{"formula": "K2PtC2", "sg": "P-3m1", "case": "+1.5% equibiaxial strain in (11-20)", "xc": "PET-OMat-S (machine-learned potential)", "volume [Å³ per atom]": 25}
{"formula": "HfZrGe2O8", "sg": "I-4", "xc": "DFT (PBEsol)", "computed band gap [eV]": 4.1}
{"formula": "Ni3Sn", "sg": "Pmmn", "xc": "DFT (PBEsol)", "energy of formation [eV per atom]": -0.2, "experiment": "Ni3Sn (LT, P63/mmc): formation enthalpy -93.8 kJ/mol (298 K)"}
{"formula": "SrCaHfTiO6", "sg": "F-43m", "xc": "MACE-MPA-0 (machine-learned potential)", "energy of formation [eV per atom]": -3.4}
{"formula": "LiInO2", "sg": "R-3m", "xc": "DFT-LDA", "remark": "doubtful", "hole mass (harmonic mean over directions) [m_e]": 1.039}
{"formula": "NaAgAs", "sg": "P63/mmc", "xc": "DFT (PBE)", "volume [Å³ per atom]": 20}
{"formula": "Ta3NbC4", "sg": "Pmmm", "xc": "vdW-DF-cx", "remark": "doubtful", "density of states within about 0.2 eV of the Fermi level [states/eV per atom]": 0.314}
{"formula": "TaMoN2", "sg": "P-3m1", "xc": "RPBE", "computed band gap [eV]": 0.0}
{"formula": "RuCoGeSi", "sg": "P4mm", "xc": "DFT (PBEsol)", "volume [Å³ per atom]": 12}
{"formula": "CdZn3Se2Te2", "sg": "Pm", "case": "+1.2% equibiaxial strain in (001)", "xc": "Stillinger-Weber (force field)", "volume [Å³ per atom]": 27}
{"formula": "CdSe", "sg": "Fm-3m", "xc": "DFT (PBEsol)", "remark": "doubtful", "volume [Å³ per atom]": 22, "experiment": "CdSe (P63mc): volume 28.05 Å³/atom (diffraction)"}
{"formula": "MnFePtCo9", "sg": "P3m1", "xc": "DFT (PBE)", "density [g/cm³]": 9.968, "mean distance to the nearest neighbour [Å]": 2.512, "lattice constant a [Å]": 5.081, "lattice constant c [Å]": 6.230, "mean distance from the Co site to its 12 nearest neighbours [Å]": 2.542}